{"formula": "Ta3WAl12", "sg": "#71", "case": "+3% biaxial strain in the (001) plane", "xc": "r2SCAN", "average DOS within approximately ±0.4 eV of the Fermi level [states/eV per atom]": 0.275, "average in-plane normal stress (+ tensile, − compressive) [GPa]": 9.631}
{"formula": "As2S3", "sg": "#62", "xc": "r²SCAN+D3(BJ)", "effective mass of electrons [m_0]": 0.36}
{"formula": "Pd2NiIn4", "sg": "#166", "xc": "SevenNet-l3i5 (machine-learned potential)", "Voigt–Reuss–Hill shear modulus [GPa]": 12.87, "isotropic Young's modulus in the Voigt–Reuss–Hill (VRH) scheme [GPa]": 36.70, "single-crystal elastic constant C11 [GPa]": 89.50, "single-crystal elastic constant C12 [GPa]": 79.40, "single-crystal elastic constant C13 [GPa]": 74.33, "single-crystal elastic constant C33 [GPa]": 111.9}
{"formula": "CoCuIn", "sg": "I4mm", "case": "at 12 GPa", "xc": "optB88-vdW", "average volume per atom [Å^3/atom]": 13.2}
{"formula": "RhTeBr", "sg": "#160", "xc": "RS-DDH+SOC", "computed Eg^dir [eV]": 1.739}
{"formula": "Na5CuO2Te", "sg": "#123", "xc": "MACE-MPA-0 (machine-learned potential)", "single-crystal elastic constant C44 [GPa]": 11.51, "νH": 0.289, "polycrystalline longitudinal sound velocity [km/s]": 4.285, "vt (polycrystal) [km/s]": 2.334, "θD from the mean sound velocity [K]": 279.7}
{"formula": "MnPdPtO6", "sg": "#163", "xc": "r²SCAN+rVV10", "formation energy per atom [eV/atom]": -1.03}
{"formula": "B19 TiPt", "sg": "Pmma", "case": "+1.5% uniaxial strain along [010]", "xc": "r2SCAN", "reflectance R at λ = 589 nm [%]": 48.06, "index of refraction n for 589 nm light": 3.186, "k at 589 nm": 2.648, "index of refraction n for 193 nm light": 1.617, "k at 193 nm": 2.402}
{"formula": "Mg4YSe5", "sg": "#139", "xc": "r2SCAN", "average volume per atom [Å^3/atom]": 21.5}
{"formula": "NaBaZnSb", "sg": "F-43m", "xc": "r2SCAN", "effective mass of electrons [m_0]": 0.21}
{"formula": "Y4In3GaO12", "sg": "#2", "xc": "r2SCAN", "remark": "doubtful", "hole effective mass mh* harmonically averaged over directions [m_0]": 1.375}
{"formula": "Ba2HfFeO6", "sg": "Fm-3m", "xc": "r2SCAN", "remark": "doubtful", "average volume per atom [Å^3/atom]": 13.3}
{"formula": "Pd2NiSi4", "sg": "#12", "case": "+0.8% uniaxial strain along [100]", "xc": "HSE06", "average volume per atom [Å^3/atom]": 14.7}
{"formula": "AuPO2", "sg": "#6", "xc": "HSE06+D3(BJ)", "computed Eg^dir [eV]": 1.964}
{"formula": "CaLaAg", "sg": "I4mm", "case": "on the lattice of CaLaZn", "xc": "HSE06", "computed band-gap energy [eV]": 0.00}
{"formula": "Ca5Bi2O2", "sg": "#123", "case": "+3.6% biaxial strain in the (001) plane", "xc": "SOGGA11", "median energy of optical transitions [eV]": 3.731, "energy relative to the unstrained structure [meV atom⁻¹]": 17.40, "average in-plane normal stress (+ tensile, − compressive) [GPa]": 3.104}
{"formula": "Na4TeO5", "sg": "I4", "case": "+1% biaxial strain in the (110) plane", "xc": "HSE06", "average volume per atom [Å^3/atom]": 13.2, "lab value": "unstrained Na4TeO5 (P-1): volume = 11.88 Å³/atom (diffraction)"}
{"formula": "SrZnSi2O6", "sg": "#148", "xc": "r²SCAN+D3(BJ)-ATM", "average volume per atom [Å^3/atom]": 12.0}
{"formula": "CsPbI3", "sg": "#63", "xc": "PBEsol", "computed band-gap energy [eV]": 2.25}
{"formula": "CrAs2S4", "sg": "#2", "xc": "LDA", "total magnetic moment per atom [μ_B/atom]": 0.00}
{"formula": "Cd2MgSe3", "sg": "#71", "case": "on the lattice of Ca2MgSe3", "xc": "HSE06", "mean nearest-neighbour (NN) spacing [Å]": 2.862, "mean bond length between the Cd site and its 6 nearest neighbours [Å]": 2.912}
{"formula": "ordered Mg0.5Zn0.5Ag", "sg": "#123", "case": "on the lattice of MgAg2Sn", "xc": "HISS", "computed band-gap energy [eV]": 0.00}
{"formula": "TaV5", "sg": "#164", "xc": "SCAN", "computed band-gap energy [eV]": 0.00}
{"formula": "SO2Cl2", "sg": "Fdd2", "case": "at 4 GPa", "xc": "r²SCAN+rVV10", "remark": "doubtful", "hole effective mass mh* harmonically averaged over directions [m_0]": 3.684}
{"formula": "CoGaAl2", "sg": "Cmcm", "case": "-3% biaxial strain in the (010) plane, other dimensions held", "xc": "r2SCAN", "average DOS within approximately ±0.2 eV of the Fermi level [states/eV per atom]": 0.316, "energy relative to the unstrained structure [meV atom⁻¹]": 22.00, "average in-plane normal stress (+ tensile, − compressive) [GPa]": -9.245}
{"formula": "RaO", "sg": "#194", "xc": "MS0", "computed band-gap energy [eV]": 2.66}
{"formula": "NbWFe2Co8", "sg": "#115", "case": "+1.5% biaxial strain in the (100) plane", "xc": "r2SCAN", "total magnetic moment per atom [μ_B/atom]": 1.37}
{"formula": "PbSi3", "sg": "#156", "xc": "HSE06", "average DOS within approximately ±0.4 eV of the Fermi level [states/eV per atom]": 0.126}
{"formula": "Mg2SnSiAs4", "sg": "#82", "case": "-2% biaxial strain in the (100) plane", "xc": "r2SCAN", "average volume per atom [Å^3/atom]": 24.9}
{"formula": "Sr3N2", "sg": "#12", "case": "+1.5% uniaxial strain along [100]", "xc": "PBEsol", "average volume per atom [Å^3/atom]": 20.9}
{"formula": "AuInF5", "sg": "P4/n", "xc": "r²SCAN-L", "remark": "doubtful: it includes the strain energy of another functional's geometry", "formation energy per atom [eV/atom]": -1.70}
{"formula": "ordered Mg0.5Zn0.5Se", "sg": "#122", "xc": "PBEsol", "length of lattice vector a [Å]": 5.806, "c-axis length [Å]": 11.50, "density ρ [g/cm^3]": 4.242, "mean nearest-neighbour (NN) spacing [Å]": 2.478}